{"formula": "trigonal Cu2In2Sb", "sg": "P-3m1", "xc": "MACE-MPA-0 (machine-learned potential)", "remark": "without LO-TO splitting", "maximum zone-center phonon frequency (no LO-TO splitting) [cm^-1]": 127}
{"formula": "brookite O2Ti", "sg": "Pbca", "case": "+4.5% shear strain between [100] and [001]", "xc": "HSE06", "calculated smallest direct gap [eV]": 3.925, "strain energy E_s [meV atom⁻¹]": 7.486, "shear stress [GPa]": 5.031, "expt.": "unstrained O2Ti (brookite, Pbca): band gap = 3.2 eV (direct)"}
{"formula": "4H-CSi", "case": "-1% biaxial strain in the (11-20) plane", "xc": "r2SCAN", "cell length a [angstrom]": 3.056, "unit-cell edge length c [angstrom]": 9.973, "ρ_calc [g cm⁻³]": 3.280, "average nearest-neighbor distance ⟨d_NN⟩ [angstrom]": 1.870, "minimum first-shell distance around Si [angstrom]": 1.869, "d_max from Si to its first coordination shell [angstrom]": 1.879, "expt.": "unstrained CSi (4-layer polytype, P63mc): density = 3.2 g/cm³ (ceramic, sintered, mixed 4H/6H, powder with 1.69 wt% O); unstrained CSi (4H, P63mc): a = 3.081, c = 10.085 Å"}
{"formula": "MnIrCo4", "sg": "F-43m", "xc": "LDA", "density of states within about 0.2 eV of the Fermi energy [states/eV per atom]": 1.069, "electron spin polarization in an energy window around E_F [%]": -43.36, "largest single-site spin moment (m_max) [μ_B]": 3.165}
{"formula": "monoclinic CdHgSe2TeZn", "sg": "Cm", "xc": "LDA", "remark": "doubtful: it includes the strain energy of another functional's geometry", "enthalpy of mixing ΔH_mix from the P3m1 end members Cd2HgSe2Te and Zn2HgSe2Te [meV atom⁻¹]": -0.381}
{"formula": "tetragonal MgRh2W", "sg": "P4/mmm", "case": "+3% biaxial strain in the (100) plane", "xc": "PET-OMAD-S (machine-learned potential)", "strain energy E_s [meV atom⁻¹]": 26.14, "mean biaxial stress (tension positive) [GPa]": 9.085}
{"formula": "orthorhombic Mg6SnZn", "sg": "Amm2", "xc": "BLYP", "volume [A^3/atom]": 22.9}
{"formula": "tetragonal CGe2Si5", "sg": "I-42m", "xc": "AM05", "E_form [eV/atom]": 0.12}
{"formula": "trigonal K3O9PTa2", "sg": "P-3m1", "xc": "PBEsol", "conduction-band effective mass [mₑ]": 0.56}
{"formula": "tetragonal CoPd2Sc3", "sg": "P4/mmm", "xc": "PBEsol", "E_form [eV/atom]": -0.72}
{"formula": "monoclinic AgAuCl4", "sg": "C2/c", "case": "-1% biaxial strain in the (001) plane", "xc": "r²SCAN+D3(BJ)", "remark": "without LO-TO splitting", "maximum zone-center phonon frequency (no LO-TO splitting) [cm^-1]": 351}
{"formula": "SrMgPdGe2", "sg": "I-4m2", "xc": "r2SCAN", "E_form [eV/atom]": -0.65}
{"formula": "trigonal Ga2LaPt2Sc", "sg": "P-3m1", "xc": "PBEsol", "in-plane ρ_0 × λ (⊥ c) [10⁻¹⁶ Ω m²]": 17.23, "ρ_0λ along c [10⁻¹⁶ Ω m²]": 12.39, "ν (Hill average)": 0.371, "longitudinal sound speed in the polycrystalline material [km s⁻¹]": 3.891, "aggregate shear-wave velocity V_S [km s⁻¹]": 1.763, "θ_D from elastic constants [K]": 220.3}
{"formula": "rhombohedral Al4InN5", "sg": "R-3m", "case": "at 4 GPa", "xc": "HSE06", "calculated band gap E_g [eV]": 4.37, "expt.": "Al0.8In0.2N (alloy, P63mc): band gap = 4.44 eV (film, in the basal plane, 300 K, spectroscopic ellipsometry)"}
{"formula": "orthorhombic NbS8SnTa2", "sg": "Pmm2", "case": "on the lattice of Ta2NbVS8", "xc": "rVV10", "density of states within about 0.4 eV of the Fermi energy [states/eV per atom]": 0.523}
{"formula": "monoclinic CuInSn", "sg": "P2_1/m", "xc": "MACE-MPA-0 (machine-learned potential)", "lowest zone-center optical phonon frequency (negative if imaginary) [cm^-1]": 46.26}